{"formula": "HfSeS", "sg": "P3m1, No. 156", "xc": "r2SCAN+rVV10", "r2SCAN-BTE phonon thermal conductivity at room temperature, maximised over all directions [W m-1 K-1]": 14.42}
{"formula": "Na3SbO4", "sg": "P2/c, No. 13", "xc": "r2SCAN+rVV10", "r2SCAN-BTE phonon thermal conductivity at room temperature, maximised over all directions [W m-1 K-1]": 4.75, "increase in lattice thermal conductivity on isotopic purification at room temperature (dispersion-corrected r2SCAN) [%]": 0.13}
{"formula": "Mg2CdZnSe4", "sg": "I-42m", "xc": "r2SCAN+rVV10", "r2SCAN-BTE phonon thermal conductivity at room temperature, maximised over all directions [W m-1 K-1]": 7.61}
{"formula": "Ag2In2TeS3", "sg": "C2, No. 5", "xc": "DFT-r2SCAN", "r2SCAN-BTE phonon thermal conductivity at room temperature, maximised over all directions [W m-1 K-1]": 0.94}
{"formula": "Nb2O5", "sg": "Pmmn, No. 59", "xc": "DFT-r2SCAN", "r2SCAN-BTE phonon thermal conductivity at room temperature, maximised over all directions [W m-1 K-1]": 10.72}
{"formula": "Ag2MgGeS4", "sg": "Pc, No. 7", "case": "temperature: 300", "xc": "DFT-r2SCAN", "r2SCAN-BTE phonon thermal conductivity at room temperature, maximised over all directions [W m-1 K-1]": 0.62, "average LTC at room temperature excluding isotope scattering, from r2SCAN Boltzmann transport calculations [W m-1 K-1]": 0.59, "four-phonon scattering fraction for heat-carrying modes at room temperature from the Boltzmann transport equation with r2SCAN [%]": 26.6, "thermal-conductivity-weighted median phonon mean free path at room temperature from r2SCAN BTE calculations [nm]": 15.7, "κ_ph,a (300 K, r2SCAN BTE) [W m-1 K-1]": 0.61, "κ_L along b at room temperature (r2SCAN, phonon BTE) [W m-1 K-1]": 0.54}
{"formula": "AgZnGaTe3", "sg": "Cm", "xc": "r2SCAN+rVV10", "r2SCAN-BTE phonon thermal conductivity at room temperature, maximised over all directions [W m-1 K-1]": 3.45}
{"formula": "ordered Mg0.5Zn0.5O", "sg": "P3m1, No. 156", "xc": "DFT-r2SCAN", "r2SCAN-BTE phonon thermal conductivity at room temperature, maximised over all directions [W m-1 K-1]": 51.32, "r2SCAN gain in phonon thermal conductivity at room temperature with all elements monoisotopic [%]": 8.95}
{"formula": "Ba2LuSbO6", "sg": "Fm-3m, No. 225", "xc": "DFT-r2SCAN", "r2SCAN-BTE phonon thermal conductivity at room temperature, maximised over all directions [W m-1 K-1]": 5.67}
{"formula": "Lu2Si2O7", "sg": "C2/m", "case": "temperature: 300", "xc": "DFT-r2SCAN", "r2SCAN-BTE phonon thermal conductivity at room temperature, maximised over all directions [W m-1 K-1]": 11.29, "average LTC at room temperature excluding isotope scattering, from r2SCAN Boltzmann transport calculations [W m-1 K-1]": 9.25, "four-phonon scattering fraction for heat-carrying modes at room temperature from the Boltzmann transport equation with r2SCAN [%]": 10.7, "thermal-conductivity-weighted median phonon mean free path at room temperature from r2SCAN BTE calculations [nm]": 70.4, "κ_ph,a (300 K, r2SCAN BTE) [W m-1 K-1]": 10.94, "κ_L along b at room temperature (r2SCAN, phonon BTE) [W m-1 K-1]": 7.26, "observed": "thermal conductivity 8.7 W/(m K) (polycrystal, 295 K, steady-state thermoreflectance)"}
{"formula": "spinel ZnGa2O4", "sg": "Fd-3m, No. 227", "xc": "DFT-r2SCAN", "r2SCAN-BTE phonon thermal conductivity at room temperature, maximised over all directions [W m-1 K-1]": 23.80}
{"formula": "BeAl2SiN4", "sg": "Pmn21, No. 31", "case": "temperature: 300", "xc": "DFT-r2SCAN", "r2SCAN-BTE phonon thermal conductivity at room temperature, maximised over all directions [W m-1 K-1]": 97.49, "average LTC at room temperature excluding isotope scattering, from r2SCAN Boltzmann transport calculations [W m-1 K-1]": 92.14, "four-phonon scattering fraction for heat-carrying modes at room temperature from the Boltzmann transport equation with r2SCAN [%]": 1.9, "thermal-conductivity-weighted median phonon mean free path at room temperature from r2SCAN BTE calculations [nm]": 178.2, "κ_ph,a (300 K, r2SCAN BTE) [W m-1 K-1]": 80.76, "κ_L along b at room temperature (r2SCAN, phonon BTE) [W m-1 K-1]": 95.84}
{"formula": "InAsSe", "sg": "Pnma, No. 62", "xc": "r2SCAN+rVV10", "r2SCAN-BTE phonon thermal conductivity at room temperature, maximised over all directions [W m-1 K-1]": 10.88}
{"formula": "HgCd2Zn2Se5", "sg": "I-4m2, No. 119", "xc": "DFT-r2SCAN", "r2SCAN-BTE phonon thermal conductivity at room temperature, maximised over all directions [W m-1 K-1]": 1.51}
{"formula": "MgAl2GeN4", "sg": "I-42m, No. 121", "xc": "DFT-r2SCAN", "r2SCAN-BTE phonon thermal conductivity at room temperature, maximised over all directions [W m-1 K-1]": 93.52}
{"formula": "Ga3SiCN3", "sg": "Pm, No. 6", "xc": "DFT-r2SCAN", "r2SCAN-BTE phonon thermal conductivity at room temperature, maximised over all directions [W m-1 K-1]": 152.75}
{"formula": "Mg5CdS6", "sg": "C2/m", "xc": "DFT-r2SCAN", "r2SCAN-BTE phonon thermal conductivity at room temperature, maximised over all directions [W m-1 K-1]": 4.80}
{"formula": "Ac2S3", "sg": "R-3c, No. 167", "xc": "DFT-r2SCAN", "r2SCAN-BTE phonon thermal conductivity at room temperature, maximised over all directions [W m-1 K-1]": 3.56}
{"formula": "CdZnS2", "sg": "P-4m2", "xc": "DFT-r2SCAN", "r2SCAN-BTE phonon thermal conductivity at room temperature, maximised over all directions [W m-1 K-1]": 14.33}
{"formula": "LaAgOSe", "sg": "P4/nmm, No. 129", "xc": "DFT-r2SCAN", "r2SCAN-BTE phonon thermal conductivity at room temperature, maximised over all directions [W m-1 K-1]": 2.34}
{"formula": "Cu3PSe2S2", "sg": "Pmn21", "xc": "DFT-r2SCAN", "r2SCAN-BTE phonon thermal conductivity at room temperature, maximised over all directions [W m-1 K-1]": 3.01}
{"formula": "zinc-blende BeSe", "sg": "F-43m, No. 216", "xc": "DFT-r2SCAN", "r2SCAN-BTE phonon thermal conductivity at room temperature, maximised over all directions [W m-1 K-1]": 99.84, "r2SCAN gain in phonon thermal conductivity at room temperature with all elements monoisotopic [%]": 138.74}
{"formula": "Cu2CdSnTe2Se2", "sg": "C2, No. 5", "xc": "r2SCAN+rVV10", "r2SCAN-BTE phonon thermal conductivity at room temperature, maximised over all directions [W m-1 K-1]": 4.19}
{"formula": "rutile SnO2", "xc": "r2SCAN+rVV10", "r2SCAN-BTE phonon thermal conductivity at room temperature, maximised over all directions [W m-1 K-1]": 59.90}
{"formula": "Zn2Si2AsP3", "sg": "C2, No. 5", "xc": "DFT-r2SCAN", "r2SCAN-BTE phonon thermal conductivity at room temperature, maximised over all directions [W m-1 K-1]": 25.14}
{"formula": "Ca4Al2Si2O11", "sg": "C2", "xc": "r2SCAN+rVV10", "r2SCAN-BTE phonon thermal conductivity at room temperature, maximised over all directions [W m-1 K-1]": 4.06, "increase in lattice thermal conductivity on isotopic purification at room temperature (dispersion-corrected r2SCAN) [%]": 0.26}
{"formula": "Zn4Sn2O7(O3)", "sg": "Imm2, No. 44", "xc": "DFT-r2SCAN", "r2SCAN-BTE phonon thermal conductivity at room temperature, maximised over all directions [W m-1 K-1]": 2.69}
{"formula": "GaSiO3", "sg": "P-31m, No. 162", "xc": "DFT-r2SCAN", "r2SCAN-BTE phonon thermal conductivity at room temperature, maximised over all directions [W m-1 K-1]": 29.23}
{"formula": "CaLaMgTaO6", "sg": "P21, No. 4", "case": "temperature: 300", "xc": "DFT-r2SCAN", "r2SCAN-BTE phonon thermal conductivity at room temperature, maximised over all directions [W m-1 K-1]": 3.83, "average LTC at room temperature excluding isotope scattering, from r2SCAN Boltzmann transport calculations [W m-1 K-1]": 3.58, "four-phonon scattering fraction for heat-carrying modes at room temperature from the Boltzmann transport equation with r2SCAN [%]": 5.6, "thermal-conductivity-weighted median phonon mean free path at room temperature from r2SCAN BTE calculations [nm]": 52.3, "κ_ph,a (300 K, r2SCAN BTE) [W m-1 K-1]": 3.81, "κ_L along b at room temperature (r2SCAN, phonon BTE) [W m-1 K-1]": 3.45}
{"formula": "In7Te10", "sg": "R32", "xc": "DFT-r2SCAN", "r2SCAN-BTE phonon thermal conductivity at room temperature, maximised over all directions [W m-1 K-1]": 0.89, "bulk-normalised phonon thermal conductivity κ_ph/κ_ph,bulk at grain size d = 50 nm and T = 300 K (r2SCAN) [%]": 46.8}
{"formula": "LuBiTe3", "sg": "R3m", "xc": "r2SCAN+rVV10", "r2SCAN-BTE phonon thermal conductivity at room temperature, maximised over all directions [W m-1 K-1]": 2.86}
{"formula": "BaDy2PdO5", "sg": "P4/mbm, No. 127", "xc": "DFT-r2SCAN", "r2SCAN-BTE phonon thermal conductivity at room temperature, maximised over all directions [W m-1 K-1]": 3.86}